When cubic TiSrO3 in #221 is calculated with PET-OMat-S (machine-learned potential), the shear modulus (Hill average) is 107.5 GPa, the Young's modulus (Hill average) is 266.0 GPa, the elastic constant C11 is 311.6 GPa, the elastic constant C12 is 97.56 GPa, the elastic constant C44 is 107.8 GPa and the Poisson's ratio (Hill average) is 0.237. In the lab, it shows a shear modulus of 112.8 GPa (pulse-echo ultrasonics at ambient conditions), a Young's modulus of 285 GPa, a C11 of 318.1 GPa (single crystal, 293 K, ultrasonic), a C12 of 102.5 GPa (cubic, single crystal), a C44 of 124 GPa (cubic perovskite, 298 K) and a Poisson's ratio of 0.23. When Sr2HfZrO6 in P4/mmm (at 20 GPa) is calculated with HSE06@PBE, the calculated band gap is 5.57 eV. We ran r²SCAN+rVV10 on monoclinic ordered Sn0.5Ge0.5Se0.25Te0.75 in #6 ((001)-plane biaxial strain: +0.5%) and found that its lattice constant b is 4.215 Å, its lattice constant c is 11.84 Å, its density is 5.967 g/cm³, its mean distance to the nearest neighbour is 2.726 Å, its shortest distance from Se to its first shell of neighbours is 2.512 Å and its longest distance from Se to its first shell of neighbours is 2.798 Å. We ran rigid-ion Morse (force field) on rutile-type ZrO2 ((100)-plane biaxial strain: +1.2%) and found that its volume is 12.9 Å³ per atom. In the lab, unstrained ZrO2 (P21/c) shows a volume of 11.73 Å³/atom (298 K, diffraction). We ran PET-OMAD-S (machine-learned potential) on PbGeC2 in P-4m2 and found that its shear modulus (Hill average) is 78.79 GPa, its Young's modulus (Hill average) is 197.3 GPa, its elastic constant C11 is 268.6 GPa, its elastic constant C12 is 36.67 GPa, its elastic constant C13 is 91.16 GPa and its elastic constant C33 is 217.3 GPa. When trigonal AlCuO2 in #156 is calculated with SCAN, the mean Fermi velocity is 1.165 10⁵ m/s. When monoclinic ordered Zr0.5Ti0.5Si0.5Ge0.5 in #6 (at 12 gigapascals) is calculated with DFT (PBE), the density of states within about 0.2 eV of the Fermi level is 0.248 states/eV per atom. We ran PBE+D3(BJ) on Ta2SSe3 in R3m (+1.5% biaxial strain in the (0001) plane) (remark: doubtful) and found that its density of states within about 0.4 eV of the Fermi level is 0.613 states/eV per atom.